Computed values

CoNi₂ (space group I4/mmm, No. 139)
functional: DFT-r2SCAN
bulk modulus B: 224 GPa

Ta₂MoCN₂ (space group P3m1, No. 156)
functional: DFT-r2SCAN
bulk modulus B: 357 GPa

zinc-blende ZnS (space group F-43m)
functional: DFT-r2SCAN
bulk modulus B: 79 GPa
observed: bulk modulus = 75 GPa (zincblende)

Hf₂V₂O₉ (space group C2/m, No. 12)
functional: r²SCAN+U
bulk modulus B: 116 GPa

Y2Cu3Ga5 (space group P4mm)
functional: DFT-PBEsol
bulk modulus B: 100 GPa

HfV₃O₆ (space group P1, No. 1)
functional: r²SCAN+U
bulk modulus B: 204 GPa

Li5Sc4NbRh4HgSn5 (space group I-4)
functional: DFT-r2SCAN
bulk modulus B: 108 GPa

WZ AlAs
functional: r²SCAN+rVV10
bulk modulus B: 77 GPa
observed: AlAs (F-43m): bulk modulus = 74 GPa (X-ray diffraction in a diamond anvil cell)